Computed values

trigonal dilithium hexafluorozirconate
functional: r²SCAN
volume: 10.9 Å³ per atom
experimental value: volume 11.09 Å³/atom (diffraction)

Na-Ag-Bi compound Na2AgBi (space group Cmcm)
functional: r²SCAN
volume: 27.4 Å³ per atom

manganese zirconium oxide MnZrO3 (space group R3c)
functional: r2SCAN+U+rVV10
volume: 12.1 Å³ per atom

NaLi2Mg3N3 (space group I-4m2)
functional: r²SCAN
volume: 11.1 Å³ per atom

triclinic CaGe2O5
functional: GGA-PBE
volume: 11.9 Å³ per atom
experimental value: volume 11.35 Å³/atom (diffraction)

lithium aluminum vanadium fluoride LiAlVF6 (space group P-31c)
functional: r2SCAN+U
volume: 10.3 Å³ per atom

schreibersite (Fe2NiP)
functional: r²SCAN
volume: 11.1 Å³ per atom

La3Te2I2 (space group R-3m)
functional: vdW-DF3-opt2
volume: 36.4 Å³ per atom

Gd3O2Cl5 (space group P2_1/m)
functional: r2SCAN+rVV10
volume: 19.6 Å³ per atom

PbMn2GeO6 (space group R3)
functional: r2SCAN+rVV10
volume: 11.4 Å³ per atom

silver tin telluride AgSnTe2 (space group I4_1/amd)
functional: r²SCAN
volume: 28.0 Å³ per atom

lutetium hafnium oxide Lu2Hf5O13 (space group P1)
functional: r2SCANh
volume: 11.6 Å³ per atom

magnesium beryllium telluride MgBeTe2 (space group Pna2_1)
functional: r²SCAN
volume: 27.8 Å³ per atom

dilithium telluride (space group P6_3/mmc)
functional: r2SCAN+D4
volume: 22.9 Å³ per atom
experimental value: Li2Te (Fm-3m): volume 22.93 Å³/atom (diffraction)

iron(IV) fluoride (space group P-1)
functional: GGA-PBE
volume: 17.5 Å³ per atom

Re-Ni compound Re5Ni (space group P-62m)
functional: r²SCAN
volume: 14.0 Å³ per atom